DFT results

tetragonal Al4P3As in P-4m2, #115
functional: HSE06@PBE
computed bandgap energy: 2.08 eV

trigonal GaBP2 in P3m1, #156
functional: LDA
computed bandgap energy: 0.16 eV

wurtzite ZnTe in P63mc, #186
functional: r2SCAN+D3(BJ)
computed bandgap energy: 1.99 eV
measured: ZnTe (P63mc): band gap 2.3 eV (nanostructure, micro-photoluminescence of single nanowires at room temperature)

cubic LiI
functional: GW (G0W0 from PBE)
computed bandgap energy: 5.93 eV
measured: band gap 6.1 eV (NaCl structure)

rhombohedral Ba2CuO2Cl in R-3m, #166, +1.5% axial strain along [0001] at fixed cross-section
functional: HSE06
computed bandgap energy: 3.97 eV

rhombohedral LiNO3 in R-3c, #167
functional: LAK
computed bandgap energy: 3.69 eV

orthorhombic Li2PdO2 in Immm, #71, -2.25% axial strain along [010] at fixed cross-section
functional: LAK
computed bandgap energy: 1.67 eV

rock-salt LiF, pressurized to 20 GPa
functional: GW (G0W0 from PBE)
computed bandgap energy: 15.66 eV
measured: LiF (Fm-3m) at ambient pressure: band gap 14.2 eV (bulk)